First-principles data

CsVO₃ (Pbcm, no. 57)
functional: BEEF-vdW
a-axis lattice constant: 5.740 angstrom
lattice constant b: 12.775 angstrom
lattice constant c: 5.871 angstrom
experimental value: a = 5.393, b = 12.249, c = 5.786 Å (diffraction, on the paper's own axes)

L21 Ni₂MnGa
functional: PBE
a-axis lattice constant: 5.804 angstrom
experimental value: a = 5.82 Å (L2_1 austenite)

CsTbCdSe3 (Cmcm)
functional: RPBE
a-axis lattice constant: 4.384 angstrom
lattice constant b: 16.932 angstrom
lattice constant c: 11.425 angstrom
experimental value: a = 4.261, b = 15.832, c = 11.11 Å (153 K, diffraction, on the paper's own axes)

alpha-Dy₂S₃
functional: AM05
a-axis lattice constant: 7.194 angstrom
lattice constant b: 3.841 angstrom
lattice constant c: 14.983 angstrom
experimental value: a = 10.609, b = 3.864, c = 10.429 Å (diffraction, on the paper's own axes)

α-Sn (Fd-3m)
functional: r2SCAN+D3
a-axis lattice constant: 6.535 angstrom
experimental value: a = 6.489 Å (298 K, semiconducting form)

ZrSe3 (P21/m)
functional: PBEsol
a-axis lattice constant: 5.345 angstrom
lattice constant b: 3.720 angstrom
lattice constant c: 9.497 angstrom
beta: 97.17 degrees
experimental value: a = 5.415, b = 3.753 Å (monoclinic quasi-1D ZrSe3, 300 K, powder XRD, on the paper's own axes)

LiSrBO₃ (P2₁/c, no. 14)
functional: BLYP
a-axis lattice constant: 6.771 angstrom
lattice constant b: 6.704 angstrom
lattice constant c: 7.986 angstrom
beta: 124.23 degrees
experimental value: a = 6.476, b = 6.684 Å (diffraction, on the paper's own axes)

ScNi (Pm3̄m, no. 221)
functional: r2SCAN+D3
a-axis lattice constant: 3.127 angstrom
experimental value: a = 3.171 Å (polycrystal, X-ray diffraction)

HoNiSb (F4̄3m, no. 216)
functional: HSE06
a-axis lattice constant: 6.283 angstrom
experimental value: a = 6.262 Å (MgAgAs type (half-Heusler))

CaZn₂P₂ (P3̄m1, no. 164)
functional: LDA
a-axis lattice constant: 3.939 angstrom
lattice constant c: 6.643 angstrom
experimental value: a = 4.038, c = 6.836 Å (trigonal P-3m1 Zintl phase, powder X-ray diffraction refinement)

C40 NbSi2 (P6222)
functional: vdW-DF2
a-axis lattice constant: 4.932 angstrom
lattice constant c: 6.702 angstrom
experimental value: a = 4.785, c = 6.576 Å (CrSi2 type (C40), X-ray diffraction)

rock salt LuN
functional: r2SCAN+rVV10
a-axis lattice constant: 4.722 angstrom
experimental value: a = 4.765 Å (295 K, powder X-ray diffraction)